DFT results

At the r2SCAN+rVV10 level, GaMg2CuS4 (space group I-4) shows a volume of 20.4 Å³/atom.
At the HSE06 level, La2CeO5 (space group C2/c) shows a theoretical least direct gap of 4.18 eV.
At the r2SCAN level, Ga3Rb (space group I-4m2) shows a volume of 24.7 Å³/atom.
At the r2SCAN+D4 level, Mo2WTe6 (space group Cm) shows a density of 8.08 g/cm³ and an energy above competing phases of 12 meV/atom.
At the PBE level, InLuBaBr6 (space group P-31c) shows a density of 4.21 g/cm³, an energy above competing phases of 36 meV/atom and a cohesive energy of 3.54 eV/atom.
According to r2SCAN, dimanganese nitride (space group P42/mnm) has a volume of 11.4 Å³/atom.
As measured, BiCrO3 (C2/c) has a volume of 11.77 Å³/atom (50 K, diffraction). According to PBE, monoclinic bismuth chromite has a volume of 12.1 Å³/atom.
According to HSEsol, Pb2GeSe4 (space group Ama2) has a net moment of 0.00 μB/atom.
At the r2SCAN level, W2Ti3N6 (space group I-4m2) shows a volume of 9.9 Å³/atom.
At the r2SCANh level, Li7Ge2O6F3 (space group R-3) shows a theoretical least direct gap of 7.09 eV, a density of 3.92 g/cm³ and an energy above competing phases of 0 meV/atom.
According to r2SCAN+rVV10, ZrGa2Br6 (space group P21/c) (remark: the crystal is unstable) has an energy to give off solid Br of 1.14 eV per atom.
According to r2SCAN+U, MoFeTlF6 (space group I-4m2) has a volume of 15.9 Å³/atom.
According to HSE06, TcP2O7 (space group C2/c) has a theoretical least direct gap of 3.63 eV.
According to r2SCAN, RuNb2B2H (space group P4/mbm) has a volume of 10.2 Å³/atom.
At the r2SCAN level, ordered Ta0.5Nb0.5Be2 (space group F-43m) shows an energy of formation of -0.21 eV/atom.
Experimentally, Hg2OI (C2/c) has a volume of 25.21 Å³/atom (diffraction). At the r2SCAN+D4 level, Hg2OI (space group P2/m) shows a volume of 26.6 Å³/atom.
According to r2SCAN, HfTi8C (space group P63/mmc) has a volume of 16.7 Å³/atom.
According to r2SCAN+U, Fe4MnZnO8 (space group F-43m) has an energy of formation of -1.77 eV/atom.
According to r2SCAN+U, Na3Ni3PtO8 (space group P-1) has an energy of formation of -1.28 eV/atom.
In experiments on Co3HfB2 (P6/mmm), the volume is 10.27 Å³/atom (diffraction). According to PBE, Co3HfB2 (space group R-3m) has a volume of 10.2 Å³/atom.
According to HSE06, GePO2F5 (space group I212121) has a theoretical least direct gap of 6.83 eV.
At the PBE level, Sc3Y4As3 (space group P63mc) shows an energy of formation of -0.88 eV/atom.
At the r2SCAN+U level, Mn4Li5O10 (space group P1) (metal: Li, role: cathode, start: crystal) shows a capacity for Li down to 1.5 V of 194 mAh/g and a change of volume with Li down to 1.5 V of 18 %.
According to r2SCAN+rVV10, Be12OsLa (space group Fm-3c) has a net moment of 0.00 μB/atom.
At the HSE06 level, Ti2LaLiO6 (space group R3) shows a theoretical band gap of 4.24 eV.
At the r2SCAN level, the (110) surface of Nb4AuCd (space group Cmmm) shows a surface energy of 1.95 J/m2.
At the r2SCAN level, ReCaO3 (space group P21/m) shows an energy of formation of -2.29 eV/atom.
At the PBE level, MnSrLi3N3 (space group R-3) shows an energy of formation of -0.63 eV/atom.
At the r2SCAN level, NiMn2P2 (space group P-4m2) shows a largest atomic moment of 3.35 μB, a magnetisation of 0.00 T, a size of the spin polarisation at Fermi level of 0.0 % and a lead of parallel spins over the best other order of -128.3 meV per magnetic atom.
At the optB86b-vdW level, W3TeSe5 (space group Cm) shows an energy of formation of -0.46 eV/atom.
At the PBEsol level, Ti2CoS4 (space group Fd-3m) (remark: the magnetic order is undecided) shows a net moment of 0.16 μB/atom.
In experiments on AgIn0.5Ga0.5Te2 (alloy, I-42d), the band gap is 1.14 eV (film, optical absorption). According to HSE06, ordered AgIn0.5Ga0.5Te2 (space group I-4) has a theoretical band gap of 1.10 eV.